With MACE-MPA-0+D3(BJ) (machine-learned potential), we obtain for GaCd2LiSe4 [#121] a G_Hill of 14.89 GPa, an isotropic Young's modulus in the Voigt–Reuss–Hill (VRH) scheme of 40.01 GPa, an elastic tensor component C11 of 52.38 GPa, an elastic tensor component C12 of 34.09 GPa, an elastic tensor component C13 of 38.55 GPa and an elastic tensor component C33 of 58.05 GPa. With r²SCAN+rVV10, we obtain for ordered Mo0.75W0.25O3 [#8] ((001)-plane biaxial strain: +3%, cell clamped out of plane) (remark: doubtful) a hole effective mass (harmonic mean over directions) of 1.894 m₀. Experimentally, InN (P63mc) has a volume of 15.39 Å³/atom (diffraction). With GFN1-xTB (tight binding), we obtain for zincblende InN a cell volume per atom of 17.4 Å³/atom. With MS2, we obtain for SbGaO2Se [#99] a hole effective mass (harmonic mean over directions) of 0.680 m₀. Calculations on CoTa7 [#200] with DFT-LDA yield a density of states N(E) averaged over approximately E_F ± 0.2 eV of 1.029 states/eV per atom. Calculations on Ir3Ca5S12 [#189] (uniaxial strain ∥ [1-100]: +1.6%) with r2SCAN meta-GGA yield a mean transverse normal strain of -0.554 %. With r²SCAN+D3(BJ), we obtain for FeTaTe2 [#156] (up-up-down spin configuration) (remark: doubtful) a total energy with respect to the ferromagnetically initialised state of -32.80 meV per Fe atom. Calculations on Pt2TiLi [#123] with TM yield a cell volume per atom of 14.1 Å³/atom.